## Zn<sub>2</sub>NCl (R3m), nanosheet, 1 layer
HSE06 results
remark: doubtful
electron affinity: 3.08 eV

## TiSe<sub>2</sub>O<sub>6</sub> (P2<sub>1</sub>/c)
PBEsol results
lattice constant a: 4.767 Å
length of lattice vector b: 8.346 Å
unit-cell edge length c: 6.791 Å
mass density: 3.960 g/cm3
nearest-neighbor distance averaged over all atoms: 1.740 Å
lattice parameter β (conventional cell): 110.4 deg
experiment: a = 4.741, b = 8.255, c = 6.755 Å (crystal structure determination, on the paper's own axes)

## orthorhombic KCNS, (010) surface, 13.1 Å film
r²SCAN+rVV10 results
γ<sub>surf</sub>: 0.30 J/m2

## TiSiN2O (Cc), (010) surface, 8.7 Å film
LDA results
remark: doubtful: it includes the strain energy of another functional's geometry
γ<sub>surf</sub>: 1.71 J/m2

## CdZn2Te3 (P3m1), neutral Zn-on-Cd antisite, 24-atom cell
r2SCAN results
mean outward relaxation of the nearest neighbours around the defect: -0.136 Å
largest host-atom relaxation distance: 0.174 Å

## ZnCdCl<sub>4</sub>, nanosheet
PBE results
electron affinity: 3.91 eV

## Al<sub>2</sub>InScO<sub>6</sub> (R3), neutral point defect V<sub>Al</sub> (site 2 of 2), 40-atom cell
LDA results
net spin magnetisation per cell: 3 Bohr magnetons
largest atomic spin magnetic moment: 0.378 Bohr magnetons

## SnZrSe<sub>4</sub> (P2/m), point defect In<sub>Sn</sub>, under -3% of biaxial strain in the (100) plane ({0001} on the underlying hexagonal axes), 1 in 4
optB88-vdW results
remark: doubtful: it includes the strain energy of another functional's geometry
substitution energy: -0.08 eV

## hexagonal antiperovskite Ba<sub>3</sub>LiN, neutral point defect V<sub>Li</sub>, 30-atom cell, from the pure elements
PBEsol results
formation energy: 0.38 eV

## CrLiPBr (P3m1), point defect Se<sub>Br</sub>, 1 in 9
PBEsol results
net spin magnetisation per cell: 26 Bohr magnetons
largest atomic spin magnetic moment: 2.904 Bohr magnetons

## t-hafnium(IV) oxide, (100) surface, 8.9 Å film
PBEsol results
nearest-neighbor distance averaged over all atoms: 2.058 Å
height difference between the highest and lowest nuclei in the film: 7.281 Å
shortest nearest-neighbor distance: 2.012 Å

## Cd2HgCl6 (C2/m), sheet, 2 layers
HSE06@PBE results
ionization potential: 8.62 eV

## Al<sub>6</sub>NbTa (P4/mmm), neutral point defect Al<sub>Ta</sub>, 32-atom cell
PBE results
electronic density of states near the Fermi level (within about 0.4 eV): 0.280 states/eV per atom

## Cs3P2Cl9 (P-3m1), neutral Cs vacancy (site 2 of 2), 28-atom cell, from the pure elements
vdW-DF-C09 results
remark: doubtful: it includes the strain energy of another functional's geometry
formation energy: 5.56 eV

## hexagonal tungstia (P6/mmm)
r2SCAN results
E<sub>f</sub>: -2.27 eV/atom
experiment: WO3 (P21/c): formation enthalpy -200.84 kcal/mol (298 K)

## SnNbS<sub>2</sub>Se<sub>2</sub> (P3m1)
LDA results
electronic density of states near the Fermi level (within about 0.4 eV): 0.352 states/eV per atom

## chalcopyrite silver gallium disulfide, (110) surface, 6.0 Å film
HSE06@PBE results
theoretical minimum direct band gap: 2.719 eV
experiment: bulk AgGaS2 (I-42d): band gap 2.62 eV (298 K)

## Bi<sub>3</sub>SbTe<sub>6</sub> (Pm), nanosheet, 2 layers
PET-MAD-S 1.6+D3(BJ) (machine-learned potential) results
cleaving energy: 0.34 J/m2

## GaAl<sub>5</sub>N<sub>4</sub>As<sub>2</sub> (P31m)
PBEsol results
E<sub>f</sub>: -0.72 eV/atom

## LiNaSe (F-43m), (110) surface, 4.6 Å film
HSE06@PBE results
remark: doubtful: the cells may differ in a second way, such as a distortion that only some of them made, so their differences needn't come from the stated change
theoretical minimum direct band gap: 3.239 eV

## NiRuSi<sub>2</sub> (P2<sub>1</sub>)
PBEsol results
lattice constant a: 4.556 Å
length of lattice vector b: 4.599 Å
unit-cell edge length c: 4.558 Å
mass density: 7.509 g/cm3
nearest-neighbor distance averaged over all atoms: 2.367 Å
lattice parameter β (conventional cell): 90.01 deg

## Cr<sub>2</sub>SbBr<sub>2</sub>I (Pmm2), nanosheet, 2 layers
rev-vdW-DF2 results
nearest-neighbor distance averaged over all atoms: 2.592 Å
thickness between the outermost atoms: 13.77 Å
average layer-to-layer distance: 7.840 Å

## Ni<sub>4</sub>GeSi (Pmn2<sub>1</sub>), (010) surface, 5.0 Å film
r2SCAN results
electronic density of states near the Fermi level (within about 0.2 eV): 0.734 states/eV per atom

## CoB (cobalt monoboride) (Pnma), (100) surface, 7.6 Å film
rVV10 results
remark: doubtful: it includes the strain energy of another functional's geometry
γ<sub>surf</sub>: 3.22 J/m2